zincblende CdS [F-43m], uniaxial [001] strain of +1% by r²SCAN -> D_calc 4.719 g/cc, average nearest-neighbor distance 2.546 Å, shortest bond length from Cd to its first coordination sphere 2.546 Å, distance from cadmium to the furthest atom in its first coordination sphere 2.546 Å, average transverse strain -0.428 % [experiment: unstrained CdS (cubic, F-43m): density 4.82 g/cm³]
RbBiSTe [R3m] by HSE06 -> D_calc 5.622 g/cc, average nearest-neighbor distance 3.058 Å, cell length a 4.355 Å, cell length c 24.50 Å, mean Rb-site bond distance (CN = 6) 3.513 Å
Pt3Pd5 [R-3m] by r²SCAN -> D_calc 15.44 g/cc, average nearest-neighbor distance 2.766 Å, cell length a 5.532 Å, cell length c 13.60 Å, mean Pd-site bond distance (CN = 12) 2.770 Å
CdPbO3 [R-3] by r²SCAN -> D_calc 8.720 g/cc, average nearest-neighbor distance 2.167 Å, cell length a 5.679 Å, cell length c 15.04 Å, mean Pb-site bond distance (CN = 6) 2.199 Å
MgZrSiO5 [Cc] by r²SCAN -> D_calc 3.779 g/cc, average nearest-neighbor distance 1.764 Å, cell length a 7.019 Å, b-axis length 8.311 Å, cell length c 7.363 Å, lattice angle β of the conventional cell 113.8 deg
La5YAu4Cd2 [I4mm] by r²SCAN -> D_calc 9.099 g/cc, average nearest-neighbor distance 3.212 Å, cell length a 5.363 Å, cell length c 22.80 Å, mean Cd-site bond distance (CN = 14) 3.539 Å
Fe2Pd4CuPt [Cmmm] by r²SCAN -> D_calc 11.76 g/cc, average nearest-neighbor distance 2.681 Å, cell length a 5.492 Å, b-axis length 7.419 Å, cell length c 5.518 Å, average distance from Cu to its 12 nearest neighbors 2.700 Å
VNi6Sn [P4/mmm] by r²SCAN -> D_calc 9.252 g/cc, average nearest-neighbor distance 2.479 Å, cell length a 3.614 Å, cell length c 7.172 Å, mean V-site bond distance (CN = 12) 2.488 Å
Sc2S3 [Pnma] by HSE06 -> D_calc 3.348 g/cc, average nearest-neighbor distance 2.579 Å, cell length a 7.161 Å, b-axis length 3.598 Å, cell length c 14.33 Å [experiment: Sc2S3 (Fddd): density 2.897 g/cm³ (pycnometry)]
ScPdZnSn [F-43m] by r²SCAN -> D_calc 7.844 g/cc, average nearest-neighbor distance 2.846 Å, cell length a 6.574 Å, mean Zn-site bond distance (CN = 8) 2.846 Å
Ca2ThTe2S2 [Cmmm] by r²SCAN -> D_calc 4.776 g/cc, average nearest-neighbor distance 2.937 Å, cell length a 8.215 Å, b-axis length 12.60 Å, cell length c 4.244 Å, average distance from Te to its 4 nearest neighbors 3.133 Å
KAsF6 [R-3] by r²SCAN -> D_calc 3.429 g/cc, average nearest-neighbor distance 1.880 Å, cell length a 7.304 Å, cell length c 7.170 Å, mean As-site bond distance (CN = 6) 1.740 Å [experiment: a = 7.39 Å (single crystal, single-crystal XRD)]